Calculated properties

Y2SnSe4 (Cmcm) by r2SCAN+rVV10 => formation energy -1.7 eV per atom
BaAg3Ga (Imma, no. 74) by r²SCAN => formation energy -0.2 eV per atom
ordered BaHf0.5Zr0.5N2 (P4mm, no. 99) by r²SCAN => formation energy -1.6 eV per atom
La8FePd2 (C2/m, no. 12) by r²SCAN => formation energy -0.2 eV per atom
Y2Ga4Al3 (Cmce) by r²SCAN => formation energy -0.5 eV per atom
TcPoF6 (C2/m) by r2SCAN+rVV10 => formation energy -2.1 eV per atom
Y3Mg3PtAl2 (P-62m) by r²SCAN => formation energy -0.6 eV per atom
K5H4Br (R-3m, no. 166) by r2SCAN+rVV10 => formation energy -0.6 eV per atom
CeHBr (R-3m, no. 166) by r2SCAN+rVV10 => formation energy -1.4 eV per atom
γ-Li3BN2 by r²SCAN => formation energy -1.0 eV per atom [observed: Li3BN2 (P42/mnm): formation enthalpy = -534.5 kJ/mol (high-temperature oxide melt drop solution calorimetry)]
CsRb2Cu3As2 (R-3m) by r2SCAN+rVV10 => formation energy -0.4 eV per atom
La2Ir3PtP4 (P-4m2, no. 115) by r²SCAN => formation energy -1.1 eV per atom
LiPuH2Cl8 (P-1) by r2SCAN+rVV10 => formation energy -1.4 eV per atom
KCuScCl6 (C2, no. 5) by r2SCAN+rVV10 => formation energy -1.9 eV per atom
La4AgZn (P4/mmm, no. 123) by r²SCAN => formation energy -0.2 eV per atom
Li3CeSe3 (R-3, no. 148) by r²SCAN => formation energy -1.7 eV per atom
FeRh9Zn2 (P4/mmm, no. 123) by r²SCAN => formation energy -0.1 eV per atom
La5Au (Cm, no. 8) by r²SCAN => formation energy -0.3 eV per atom
Cs2LiScBr6 (R-3m, no. 166) by r2SCAN+rVV10 => formation energy -2.0 eV per atom
MgPd2Al2 (P4/mbm, no. 127) by r²SCAN => formation energy -0.7 eV per atom
NiPt6Al (Fmmm, no. 69) by r²SCAN => formation energy -0.3 eV per atom
MgPd7As2Te2 (I4/mmm, no. 139) by r²SCAN => formation energy -0.4 eV per atom
BaSrNi2 (Amm2) by r²SCAN => formation energy 0.1 eV per atom
CeMgPd (P-62m) by r²SCAN => formation energy -0.6 eV per atom